Calculated properties

| compound | space group | case | method | V/N [Å^3/atom] | experimental value |
|---|---|---|---|---|---|
| Be2TeS | P-4m2 | - | PET-OMAD-S+D3(BJ) (machine-learned potential) | 17 | - |
| Bi3AlO6 | R3 | - | DFT-PBE | 15 | - |
| KNCO | R3m | - | SevenNet-0 (machine-learned potential) | 21 | - |
| TiBrCl | F-43m | - | PET-OMat-S (machine-learned potential) | 23 | - |
| beta-Sn | - | - | DFT-PBEsol | 27 | volume = 27.06 Å³/atom (298 K, diffraction) |
| InGa4AlP6 | P3m1 | - | MACE-MPA-0 (machine-learned potential) | 22 | - |
| CaZn3O4 | Fmm2 | I-42m ordering | MACE-MPA-0+D3(BJ) (machine-learned potential) | 13 | - |
| R-Nb2O5 | C2/m | - | PBE+D3(BJ) | 14 | volume = 14.64 Å³/atom (diffraction) |
| TaV2 Laves phase | Fd-3m | uniaxial strain ∥ [001]: +2% | DFT-r2SCAN | 15 | unstrained TaV2 (Fd-3m): volume = 15.29 Å³/atom (diffraction) |
| CoNi2Cu | C2/m | (001) biaxial strain, ε = +1% | EAM (force field) | 11 | - |
| NbMoSe2Te2 | P3m1 | - | PBE+D3(BJ) | 23 | - |
| cubic PbTiO3 | Pm-3m | relaxed from Pmmm | DFT-r2SCAN | 12 | PbTiO3 (P4mm): volume = 12.68 Å³/atom (298 K, diffraction) |
| BaSrZr2O6 | Amm2 | initial space group Cm | MACE-MPA-0 (machine-learned potential) | 15 | - |
| MgZn3O4 | P3m1 | - | PET-OMat-S+D3(BJ) (machine-learned potential) | 12 | - |
| Li2Pb | Fd-3m | - | DFT (LDA) | 19 | - |
| fluorite-type SnO2 | Fm-3m | - | DFT-PBEsol | 11 | SnO2 (P42/mnm): volume = 11.91 Å³/atom (diffraction) |